Calculated properties

Calculations on Au(111) on SrHfO3(001) (orthorhombic perovskite structure) with r²SCAN+rVV10 (remark: this method failed a lab check: a work of adhesion's change between two substrates) yield an interface separation energy of 0.850 J m-2, a metal–substrate work of adhesion Wa (not exceeding 2σ_metal) of 0.853 J m-2 and an equilibrium contact angle of 108 °.
Calculations on m-zirconia with r²SCAN yield a bulk elastic modulus of 189 GPa. When ZrO2 (P21/c) is measured, the bulk modulus is 159 GPa (powder, 298 K, synchrotron X-ray diffraction under hydrostatic pressure).